compound & symmetry & functional & remark & result & measured \\
\hline
IrCoPtAl & P4mm & GGA-PBEsol & - & C$_{12}$ 97.71 GPa; C$_{13}$ 203.0 GPa; C$_{33}$ 312.7 GPa; C$_{44}$ 124.4 GPa; highest spin moment of any atom 1.898 μB; ν$_{H}$ 0.308 & - \\
MnTe$_{2}$ & P-3m1 & r2SCAN+rVV10 & - & C$_{12}$ 23.43 GPa; C$_{13}$ 25.71 GPa; C$_{33}$ 36.34 GPa; C$_{44}$ 9.46 GPa; highest spin moment of any atom 3.757 μB; orbital moment m$_{orb}$ of the most strongly magnetic element 0.061 μB & MnTe2 (Pa-3): ordered moment = 4.28 μB (for Mn, at 4 K) \\
FePt$_{2}$Ta & I4/mmm & GGA-PBEsol & - & C$_{12}$ 231.1 GPa; C$_{13}$ 191.8 GPa; C$_{33}$ 445.2 GPa; C$_{44}$ 156.2 GPa; highest spin moment of any atom 2.300 μB; ν$_{H}$ 0.287 & - \\
Fe$_{2}$MnNi & P3m1 & GGA-PBEsol & - & C$_{12}$ 196.7 GPa; C$_{13}$ 122.9 GPa; C$_{33}$ 486.4 GPa; C$_{44}$ 127.0 GPa; highest spin moment of any atom 1.126 μB; ν$_{H}$ 0.267 & - \\
CCrNZr & R3m & GGA-PBEsol & not the ground state & C$_{12}$ 135.9 GPa; C$_{13}$ 135.2 GPa; C$_{33}$ 413.6 GPa; C$_{44}$ 174.4 GPa; highest spin moment of any atom 1.962 μB; ν$_{H}$ 0.223 & - \\
Fe2Al & P-3m1 & LDA & - & C$_{12}$ 136.1 GPa; C$_{13}$ 82.33 GPa; C$_{33}$ 373.2 GPa; C$_{44}$ 83.70 GPa; highest spin moment of any atom 1.951 μB; magnetocrystalline anisotropy K per atom (K > 0 for an easy axis) -0.072 meV atom⁻¹ & - \\
CoNi$_{2}$Pd & P4/mmm & GGA-PBEsol & - & C$_{12}$ 104.7 GPa; C$_{13}$ 182.4 GPa; C$_{33}$ 294.1 GPa; C$_{44}$ 131.6 GPa; highest spin moment of any atom 1.810 μB; ν$_{H}$ 0.309 & - \\